Simulation summary

Formula; Symmetry; System; experiment; Functional; Remark; Theoretical smallest direct gap [eV]
WMo3S8; Pmm2; +1% biaxial strain in the (010) plane; -; HSE06@PBE; -; 2.025
Ga1 In1 N2; P3m1, no. 156; uniaxial strain ε = -3% along [11-20]; In0.5Ga0.5N (alloy, wurtzite, P63mc): band gap 1.75 eV (film, 295 K, optical absorption); DFT (PBE); -; 0.294
stannite Cu2HgSnSe4; I-42m; +4.5% uniaxial strain along [001]; unstrained Cu2HgSnSe4 (stannite, I-42m): band gap 0.17 eV (300 K, direct); r2SCAN0; -; 1.088
zinc-blende GaSb; F-43m; -; band gap 0.68 eV (sphalerite, 298 K); HSE06 hybrid DFT; -; 0.287
Al2 As1 Sb1; Cm, no. 8; +1.6% equibiaxial strain in (100); -; HSE06@PBE; -; 1.159
Ge1 Si3 Sn4; Pmm2, no. 25; -2.4% equibiaxial strain in (010); -; HSE06 hybrid DFT; doubtful: the step to a band edge, which was taken from another method's bands, may not hold here; 0.246
Ge1 N2 Sn1; Ima2, no. 46; +0.5% equibiaxial strain in (001); -; HSE06@PBE; -; 2.038
Rb2Se3; Cmc21; -; -; HSE06@PBE; -; 1.470
γ-Ge3N4; Fd-3m; -; -; PW91; -; 2.236
Ga2 In2 S1 Se3; P3m1, no. 156; -; -; HSEsol; -; 1.293
B1 Ga2 In1 N4; Cm, no. 8; pressure: 5 GPa; -; r2SCAN meta-GGA; -; 1.521
cristobalite-type boron arsenate; I-4, no. 82; +1.5% biaxial strain in (110), no Poisson relaxation; -; HSE06@PBE; -; 6.898
willemite-II trisilicon tetranitride; -; pressure: 10 GPa; Si3N4 (γ, spinel, Fd-3m) at ambient pressure: band gap 5.05 eV (direct); HSE06@PBE; -; 5.816
HfSi2O6; C222; at 4 GPa; -; HSE06@PBE; -; 6.911
Ga7 In1 Se8; P3m1, no. 156; +3.6% shear deformation between [1-100] and [0001]; -; PBE+D3; -; 0.809
yttrium orthoniobate (YNbO4); P2_1, no. 4; -2.4% biaxial strain in (100), no Poisson relaxation; unstrained YNbO4 (C2/c): band gap 4.1 eV; HSE06@PBE; -; 4.601